At the r2SCAN+D4 level, tungstic oxide in P212121 shows a volume of 11.7 Å³ per atom. Experimentally, WO3 (P21/c) has a volume of 13.24 Å³/atom (diffraction). At the r2SCAN level, Tc2RbCsBr6 in Fm-3m shows a calculated least direct gap of 1.80 eV. According to r2SCAN+rVV10, Fe2RbCsTe4 in P2/c has a density of 4.81 g/cm³, an energy above competing phases of -2 meV/atom and a cohesive energy of 3.33 eV/atom. According to HSE06, Ta2Ba3O8 in R-3m has a calculated band gap of 6.06 eV. According to r2SCAN, Fe3B2 in P4/mbm has a formation energy of -0.25 eV per atom. At the r2SCAN level, GaRh3Mg2 in P-3m1 shows a density of 8.36 g/cm³, an energy above competing phases of -8 meV/atom, a cohesive energy of 4.41 eV/atom and a states at Fermi level of 0.36 per eV per atom. According to r2SCAN, V4AsCl5 in C2/m has a formation energy of -1.29 eV per atom. At the r2SCAN level, V3O6H in Cm shows a largest atomic moment of 1.24 μB, a magnetisation of 0.52 T, a size of the spin polarisation at Fermi level of 100 % and a lead of parallel spins over the best other order of 79 meV per magnetic atom. According to r2SCAN, Cd2NaKP2 in Pnnm has a formation energy of -0.42 eV per atom. At the r2SCAN level, antiferroelectric potassium cyanide shows a formation energy of -0.38 eV per atom. When KCN (Fm-3m) is measured, the formation enthalpy is -27.12 kcal/mol (298 K). According to r2SCAN, AlTlS2 in C2/c has a net magnetic moment of 0.00 μB per atom. At the r2SCAN level, cubic perovskite CaKH3 shows a volume of 17.7 Å³ per atom. According to r2SCAN, K2AlF5·H2O in Cmcm has a volume of 12.3 Å³ per atom. In experiments on it, the volume is 12.71 Å³/atom (diffraction). According to optB86b-vdW, PbSb in Fm-3m has a net magnetic moment of 0.00 μB per atom. According to PBE, VScGdB6 in Pmma has a largest atomic moment of 6.89 μB, a magnetisation of 0.00 T, a size of the spin polarisation at Fermi level of 0.0 % and a lead of parallel spins over the best other order of -5 meV per magnetic atom. At the r2SCAN level, MnTlCl4 in P-1 shows a density of 4.12 g/cm³, an energy above competing phases of 4 meV/atom and a cohesive energy of 3.06 eV/atom.